First-principles data

## Al2C4TaTi5 in No. 164
PBEsol results
formation energy: -0.8 eV/atom

## LuS4Ta in No. 15, +1.5% uniaxial deformation along [001], cell otherwise fixed
HSE06 results
mean distance to the nearest neighbour: 2.430 Å
shortest distance from Lu to its first shell of neighbours: 2.689 Å
longest distance from Lu to its first shell of neighbours: 2.877 Å

## Nb2CrZn in P4/mmm, on the lattice of Nb2MoZn
HSE06 results
lowest optical phonon at the zone centre (negative if imaginary): 107.2 cm⁻¹

## Cl6In2Ti in No. 12
LMBJ results
calculated smallest direct gap: 1.182 eV

## Ga3TiV2 in No. 65
PBEsol results
elastic Debye temperature: 457.4 K

## MoRh2 in No. 63
HISS+SOC results
density of states within about 0.2 eV of the Fermi level: 0.491 states/eV per atom

## AlCuV in No. 107
PBEsol results
bulk modulus: 159 GPa

## CaHfN2 in No. 141
HSE06 results
formation energy: -1.6 eV/atom

## BrCl2Cs3H3Rb3 in No. 8
PET-MAD-S 1.6 (machine-learned potential) results
bulk modulus: 11 GPa

## AuHfNbTa in No. 216
SevenNet-l3i5 (machine-learned potential) results
remark: without LO-TO splitting
highest zone-center phonon frequency: 160 cm-1

## PbSn4S5 in R-3m
PBEsol results
formation energy: -0.5 eV/atom

## PbGeSi4 in P3m1
PBEsol results
lowest optical phonon at the zone centre (negative if imaginary): 44.40 cm⁻¹
mean lattice thermal conductivity at 300 K: 20.60 W/(m K)
lattice thermal conductivity across the c axis at 300 K: 25.60 W/(m K)
lattice thermal conductivity along the c axis at 300 K: 10.61 W/(m K)
mean lattice thermal conductivity at 300 K with a single isotope of each element: 22.05 W/(m K)

## Lu2Pb2O7 in Fd-3m
HSE06 results
calculated smallest direct gap: 2.220 eV

## ordered Mg0.5Cd0.5S0.75Se0.25 in No. 156
PBEsol results
static dielectric constant: 8

## PbSn2Ta9 in No. 12
HSE06 results
calculated band gap: 0.0 eV

## Er3InN in Pm-3m
rMS-RPBEl results
net magnetic moment: 1.6 μB/atom

## RhCo5 in P4/mmm
AM05 results
net magnetic moment: 1.5 μB/atom

## NaO2Sc in No. 194
HSE06 results
calculated band gap: 5.6 eV

## ordered SrZr0.5Ti0.5O3 in No. 12, under biaxial strain of -1.6% in the (001) plane
MACE-MPA-0+D3(BJ) (machine-learned potential) results
energy relative to the unstrained cell: 6.269 meV/atom
mean in-plane stress, positive in tension: -4.876 GPa

## NbNiTaZn in No. 99
PBEsol results
formation energy: -0.1 eV/atom

## MgCdGe2As4 in I-4, at 3 GPa
r2SCAN results
calculated smallest direct gap: 1.003 eV

## 1T-tantalum(IV) sulfide in No. 164
LDA results
volume: 18 Å³/atom
experiment: TaS2 (Fmm2): volume 35.06 Å³/atom (diffraction)

## Ca3S2Te in P-3m1
LDA results
remark: doubtful: it includes the strain energy of another functional's geometry
formation energy: -2.2 eV/atom

## Ba2LaO6Ta in No. 12
HSE06 results
lattice constant a: 10.51 Å
lattice constant b: 6.085 Å
lattice constant c: 6.148 Å
density: 7.133 g/cm³
mean distance to the nearest neighbour: 2.176 Å
β of the conventional cell: 125.1 °